According to r2SCAN meta-GGA, NiRuAl2 [Fm-3m] has a shear modulus of 101 GPa and a Young's modulus of 260 GPa.

According to r²SCAN+rVV10, SrCu2O2 [I41/amd] has a shear modulus of 30 GPa and a Young's modulus of 82 GPa.

According to r2SCAN meta-GGA, Ta2Ru5IrB [P4/nmm] has a shear modulus of 162 GPa and a Young's modulus of 413 GPa.

According to r²SCAN+rVV10, Cs2HgGeTe4 [I-42m] has a shear modulus of 9 GPa and a Young's modulus of 24 GPa.

At the r2SCAN meta-GGA level, GdAu3 [Pmmn] shows a shear modulus of 22 GPa and a Young's modulus of 62 GPa.

According to r²SCAN+rVV10, ThSe2 [Fm-3m] has a shear modulus of 23.3 GPa and a Young's modulus of 63.9 GPa.

According to r²SCAN+rVV10, TlAlTi2O6 [Immm] has a shear modulus of 31 GPa and a Young's modulus of 83.2 GPa.

At the GGA-PBE level, orthorhombic MgSiN2 [Pna21] shows a shear modulus of 105 GPa and a Young's modulus of 261 GPa. In the lab, it shows a shear modulus of 113 GPa (powder) and a Young's modulus of 281 GPa (ceramic).

According to r2SCAN meta-GGA, LuAuBi [P63/mmc] has a shear modulus of 23 GPa and a Young's modulus of 62 GPa.

According to r²SCAN+rVV10, CrO3 [Ama2] has a shear modulus of 10 GPa and a Young's modulus of 26 GPa.

According to r2SCAN meta-GGA, PtGeSe [Pca21] has a shear modulus of 77 GPa and a Young's modulus of 194 GPa.

According to GGA-PBE, NdRe2B2 [Fddd] has a shear modulus of 58 GPa and a Young's modulus of 158 GPa.

According to r2SCAN meta-GGA, Ni2Au7Ga3 [Pmmm] has a shear modulus of 29 GPa and a Young's modulus of 82 GPa.

At the GGA-PBE level, V2WReB4 [Imm2] shows a shear modulus of 219 GPa and a Young's modulus of 533 GPa.

At the r2SCAN meta-GGA level, SmMgIn [P-62m] shows a shear modulus of 41 GPa and a Young's modulus of 100 GPa.

At the GGA-PBE level, Li4Zn3O5 [I-4m2] shows a shear modulus of 51 GPa and a Young's modulus of 130 GPa.